Calculated properties

RPBE gives a (101̄1)-oriented surface of rhombohedral Pd₄As₃Se₅ (space group R3) a C adsorption energy (RPBE) of 3.72 eV, a RPBE adsorption energy of CH₃ of 0.62 eV and a RPBE adsorption energy of C relative to that of CH₃ of 3.10 eV.

r2SCAN+rVV10 predicts that tetragonal LaBiOSeS (space group P4/nmm) has a mean atomic volume of 23.8 A^3/atom.

r2SCAN predicts that tetragonal Ti₄Ni₄Si₇ (space group I4/mmm) has a mean atomic volume of 12.8 A^3/atom.

the Hubbard-I limit (on PBEsol, with multiplets scaled to measurement) gives tetragonal GdY₂Zn₃ (space group P4/mmm) a f-ion valence in the Hubbard-I approximation of 3 and a valence-band-to-f charge-transfer energy in the Hubbard-I approximation of 4.3 eV.

r2SCAN+rVV10 predicts that hexagonal BaGe₂ (space group P6/mmm) has a mean atomic volume of 27.9 A^3/atom. Experimentally, BaGe2 (I41/amd) has a volume of 27.93 Å³/atom (diffraction).

r2SCAN+rVV10, with faces that PET-OMat relaxed and DFT didn't predicts that O1-LiTiS₂ (face: (0 0 1)) has a formation energy of a 5 nm nanoparticle (slabs relaxed with an MLIP only) of -1.589 eV atom⁻¹.

r2SCAN+U fit to orders, mean field gives cubic SrMnO₃ (transition: Néel) a molecular-field Néel point (fit to ordered spin states) of 239 K.

PBE gives AlIn₃PAs₃ grown cation-first on AlGaAsSb that is strained by +0.95% (remark: positive if it keeps its carrier in the second material) a valence band offset (VBO) of 0.434 eV and a conduction-band offset ΔE_c of -0.209 eV.

r2SCAN gives tetragonal Rb₃WO₄F (space group I4/mcm) a magnetization M of 0.00 μ_B/atom.

r2SCAN+U ΔSCF, scaled to measurement predicts that orthorhombic SrAl₂S₄ (space group Cccm) has an estimated lowest Eu²⁺ 4f→5d absorption energy of 2.82 eV.

r2SCAN predicts that orthorhombic ZnGe₃AsF (space group Imma) has a theoretical density of 5.08 g cm⁻³, an energy relative to the most stable decomposition products of 40 meV atom⁻¹, a cohesive energy of the solid of 3.49 eV atom⁻¹ and a D(E_F) of 0.00 per eV per atom.

HSE (33% exact exchange) defect energies in mass action gives GaSb, doped with 10^18.82 cm⁻³ Cd, grown at 550 °C with anion share 0.45 a log₁₀ of the free-hole density n_h in cm⁻³ of 18.82 and a μ − μ_sat of -0.334 eV.

r2SCAN+rVV10 predicts that tetragonal ThNTe (space group I4/mmm) has a ΔE_f of -1.71 eV atom⁻¹.

r2SCAN+rVV10 gives tetragonal CeThO₄ (space group P4/mmm) a theoretical density of 8.67 g cm⁻³, an energy relative to the most stable decomposition products of 9 meV atom⁻¹ and a cohesive energy of the solid of 7.68 eV atom⁻¹.

BEEF-vdW gives Ta2N3 (space group P-4m2) (compare: mixture) a DFT formation energy E_form (BEEF-vdW) of -0.959 eV atom⁻¹, a BEEF-vdW ensemble spread in E_form of 0.218 eV atom⁻¹, an ensemble error estimate for the energy with respect to the mixture of competing phases of 58 meV atom⁻¹ and a fraction of the ensemble in which it is lower in energy than the mixture of competing phases of 24 %.

r2SCAN+U predicts that Sr2CoTaO6 (space group Fm-3m) has a magnetization M of 0.00 μ_B/atom.